First-principles data

Task: estimate the PBE0 result for rutile-type MnF2.
Answer: calculated largest spacing between adjacent energy levels near the Fermi level 5.579 eV, calculated E_LUMO − E_HOMO 5.579 eV and maximum site-projected spin moment 4.642 μB
In experiments on it, the band gap is 9.0 eV (rutile) and the ordered moment is 5.04 μB (for Mn, the spin part alone, by magnetic x-ray diffraction).

Q: What does r2SCAN meta-GGA give for ScThAs2 (space group P4/mmm)?
A: The highest Γ-point phonon frequency of the simulation cell is 222.2 cm-1 and the ΔH_mix relative to ThAs (Fm-3m) and ScAs (Fm-3m) is 94.48 meV/atom.